DFT results

crystal  space group  system  method  calculated band gap [eV]  experiment
beta-potassium bismuth disulfide  -  -  PBE0  2.85  optical gap = 1.55 eV (at room temperature, by diffuse reflectance, on a powder)
GeSe2 (germanium(IV) selenide)  Pa-3, No. 205  -  r²SCAN  0.00  GeSe2 (amorphous): optical gap = 2.24 eV (298 K, approximate)
ZrMoTeO8  P3m1  sheet, 1 layer  PBE+D3(BJ)  3.27  -
In3Ga3AsPSb4  Cm, No. 8  -  PBE  0.00  -
wurtzite aluminium antimonide  -  (11-20) surface plane, slab thickness = 8.7 Å  HSE06@PBE  1.80  bulk AlSb (sphalerite, F-43m): band gap = 1.58 eV (300 K, indirect)
RhCuF8  Imm2, No. 44  (100) surface plane, slab thickness = 6.2 Å  r2SCAN+rVV10  0.17  -
Ba2TiVO6  P4/mmm  -  WC  0.00  -
CdSiBi2  I-42d, No. 122  (110) surface plane, slab thickness = 11.5 Å  PBE  0.19  -